CoSF [P3m1] (using the IrSF cell parameters) was studied in HSE06, where its theoretical electronic band gap equals 2.31 eV. Experiment gives unstrained YInO3 (P63cm) a volume of 13.86 Å³/atom (diffraction). Within HSE06, orthorhombic YInO3 (under biaxial strain of -1.5% in the (001) plane) is found to have a cell volume per atom of 12.7 Å³/atom.